DFT results

MoZr2TiN4 (space group Pmm2) by PET-OMat-S (machine-learned potential) (remark: without LO-TO splitting) -> highest zone-center phonon 557 cm⁻¹
Al1 Fe2 Pd2 (space group R-3m, no. 166) by r2SCAN (remark: without LO-TO splitting) -> highest zone-center phonon 305 cm⁻¹
Mg1 Mo1 O4 (space group P2_1/c, no. 14) by HSE06 (remark: without LO-TO splitting) -> highest zone-center phonon 1041 cm⁻¹
Au1 P1 S2 (space group Pm, no. 6) by rev-vdW-DF2 (remark: without LO-TO splitting) -> highest zone-center phonon 564 cm⁻¹
H2 Rb2 S1 (space group C2/c, no. 15) by LDA (remark: without LO-TO splitting) -> highest zone-center phonon 4050 cm⁻¹
Ca4AsSbO (space group I4mm) by r2SCAN (remark: without LO-TO splitting) -> highest zone-center phonon 378 cm⁻¹
LaYGa2Si2 (space group P-3m1) by PET-OMat-S (machine-learned potential) (remark: without LO-TO splitting) -> highest zone-center phonon 342 cm⁻¹
orthorhombic tridymite (SiO2) (space group C222_1, no. 20), at 1.5 GPa by PBEsol (remark: without LO-TO splitting) -> highest zone-center phonon 1240 cm⁻¹; vs experimental value: SiO2 (P42/mnm) at ambient pressure: highest zone-centre phonon 966.2 cm⁻¹ (Raman)